DFT results

Within DFT (PBEsol), CSi₃ [Pm, monoclinic] is found to have a volumetric mass density of 2.720 g cm⁻³, a mean nearest-neighbour distance of 1.953 Å, an a-axis lattice constant of 6.104 Å, a b lattice parameter of 3.328 Å, a c lattice constant of 8.677 Å and a lattice angle β of the conventional cell of 90.89 degrees.
Within DFT (PBE), Sc₂GaN₃ (scandium gallium nitride) [P3̄m1, trigonal] is found to have a volumetric mass density of 5.100 g cm⁻³, a mean nearest-neighbour distance of 2.210 Å, an a-axis lattice constant of 3.161 Å, a c lattice constant of 7.588 Å and an average nearest-neighbor distance at the 6-coordinate Ga site of 2.183 Å.
Within DFT (PBEsol), cubic double perovskite strontium gallium tantalate (+2% biaxial strain in the (110) plane) is found to have a volumetric mass density of 6.885 g cm⁻³, a mean nearest-neighbour distance of 2.135 Å, a min. Ta–1NN distance of 1.981 Å, a maximum first-shell Ta–neighbour separation r_max of 1.996 Å and an out-of-plane strain ε_⊥ for the (110) orientation of -1.367 %.
TaTi₃Si₄ (tantalum titanium silicide) [Pmmm, orthorhombic] was studied in DFT (PBEsol), where its volumetric mass density equals 6.246 g cm⁻³, its mean nearest-neighbour distance equals 2.582 Å, its a-axis lattice constant equals 3.553 Å, its b lattice parameter equals 4.336 Å, its c lattice constant equals 7.540 Å and its average nearest-neighbor distance at the 12-coordinate Ta site equals 2.766 Å.
Within DFT (PBEsol), ZrTaTi₂Si₄ (zirconium tantalum titanium silicide) [Cmmm, orthorhombic] is found to have a volumetric mass density of 6.483 g cm⁻³ and a mean nearest-neighbour distance of 2.622 Å.
cubic strontium tin oxide was studied in DFT (PBE), where its volumetric mass density equals 6.122 g cm⁻³, its mean nearest-neighbour distance equals 2.220 Å, its a-axis lattice constant equals 4.101 Å and its average nearest-neighbor distance at the 6-coordinate Sn site equals 2.051 Å. In experiments on SrSnO3 (perovskite, Pnma), the density is 6.434 g/cm³ (from unit-cell volume).
Within DFT (PBE), Pb4SeTe3 [P3m1] is found to have a volumetric mass density of 6.326 g cm⁻³, a mean nearest-neighbour distance of 3.117 Å, an a-axis lattice constant of 5.461 Å, a c lattice constant of 13.12 Å and an average nearest-neighbor distance at the 4-coordinate Pb site of 3.156 Å.
Within DFT (PBEsol), Pb₂SnTiO₆ (lead tin titanium oxide) [P4/mmm, tetragonal] is found to have a volumetric mass density of 8.774 g cm⁻³, a mean nearest-neighbour distance of 2.131 Å, an a-axis lattice constant of 4.010 Å, a c lattice constant of 7.967 Å and an average nearest-neighbor distance at the 6-coordinate Sn site of 2.026 Å.
Zr₄O₇Se [Pmm2, orthorhombic] was studied in DFT (PBEsol), where its volumetric mass density equals 5.710 g cm⁻³, its mean nearest-neighbour distance equals 2.086 Å, its a-axis lattice constant equals 3.490 Å, its b lattice parameter equals 3.753 Å, its c lattice constant equals 12.34 Å and its average nearest-neighbor distance at the 2-coordinate Se site equals 2.562 Å.
Sn2SSe3 [C2] was studied in DFT (PBEsol), where its volumetric mass density equals 4.741 g cm⁻³, its mean nearest-neighbour distance equals 2.495 Å, its a-axis lattice constant equals 8.189 Å, its b lattice parameter equals 10.58 Å, its c lattice constant equals 8.187 Å and its lattice angle β of the conventional cell equals 90.86 degrees.
Within DFT (r2SCAN), ordered Ga₀.₅Al₀.₅P [Cm, monoclinic] (Cm order with 56% unlike pairs) is found to have a volumetric mass density of 3.233 g cm⁻³, a mean nearest-neighbour distance of 2.362 Å, an a-axis lattice constant of 14.33 Å, a b lattice parameter of 3.852 Å, a c lattice constant of 9.205 Å and a lattice angle β of the conventional cell of 105.8 degrees.
HfSi2O6 [C222] was studied in DFT (PBE), where its volumetric mass density equals 3.541 g cm⁻³, its mean nearest-neighbour distance equals 1.664 Å, its a-axis lattice constant equals 5.210 Å, its b lattice parameter equals 9.892 Å, its c lattice constant equals 6.016 Å and its average nearest-neighbor distance at the 4-coordinate Hf site equals 1.941 Å.
Pb2HfRuO6 [C2/m] was studied in DFT (PBEsol), where its volumetric mass density equals 10.20 g cm⁻³, its mean nearest-neighbour distance equals 2.109 Å, its a-axis lattice constant equals 9.789 Å, its b lattice parameter equals 5.657 Å, its c lattice constant equals 5.700 Å and its lattice angle β of the conventional cell equals 125.4 degrees.
Co₃ZnN (cobalt zinc nitride) [Pm3̄m, cubic] was studied in DFT (PBE) (remark: doubtful), where its volumetric mass density equals 8.111 g cm⁻³.
Within DFT (PBEsol), Cs₂PdF₆ (cesium palladium fluoride) [Fm3̄m, cubic] is found to have a volumetric mass density of 4.491 g cm⁻³, a mean nearest-neighbour distance of 2.207 Å, an a-axis lattice constant of 8.959 Å and an average nearest-neighbor distance at the 12-coordinate Cs site of 3.183 Å. Measurements on it find a = 9 Å (diffraction).
Within DFT (PBE), Pb₃Si (lead silicide) [R3m, rhombohedral] is found to have a volumetric mass density of 7.250 g cm⁻³, a mean nearest-neighbour distance of 2.801 Å, an a-axis lattice constant of 4.663 Å, a c lattice constant of 23.71 Å and an average nearest-neighbor distance at the 4-coordinate Pb site of 2.941 Å.